PBEsol gives a sheet of HfZrTiSe6 (-1.2% biaxial strain in its plane) (remark: doubtful) a near-Fermi-level density of states (DOS, window half-width ≈ 0.2 eV) of 0.166 states/eV per atom.
PBEsol predicts that L12 Pd3Fe has a near-Fermi-level density of states (DOS, window half-width ≈ 0.2 eV) of 0.915 states/eV per atom, a degree of spin polarisation around EF of -49.36 %, a GH of 76.75 GPa, an E_VRH of 204.1 GPa, an elastic stiffness constant C11 of 262.5 GPa and an elastic stiffness constant C12 of 168.1 GPa. Experiment gives it a C11 of 206 GPa (L12 ordered (Cu3Au type), 80 K).